DFT results

* AlCaPt3Zn in P2/m: GGA-PBEsol lowest optical phonon at the zone centre (negative if imaginary) 62.14 cm⁻¹
* CaSSeZn in Pmm2: GGA-PBEsol energy of formation -1.20 eV/atom
* Au5Ta in C2/m: GGA-PBEsol lowest optical phonon at the zone centre (negative if imaginary) 42.88 cm⁻¹
* B2 TiRh in Pm-3m: r²SCAN energy of formation -0.78 eV/atom; vs experiment: TiRh (phase not stated): formation enthalpy = -143 kJ/mol (calorimetry at 1400 K, high-temperature mixing calorimetry)
* InNb5 in P4/mmm, biaxial ε_∥ = +2.4%, (001) plane: TM volume 18.8 Å³/atom
* AuCd in P4/mmm: GGA-PBEsol volume 18.3 Å³/atom; vs experiment: AuCd (Pm-3m): volume = 18.30 Å³/atom (diffraction)
* Al2In2NP3 in Pmm2: GGA-PBEsol (remark: without LO-TO splitting) top optical phonon 644 cm-1
* Al2InN4Sc in I-4: r²SCAN shear modulus (Hill average) 77.61 GPa, Young's modulus (Hill average) 202.7 GPa, elastic constant C11 245.1 GPa, elastic constant C12 141.8 GPa, elastic constant C13 147.0 GPa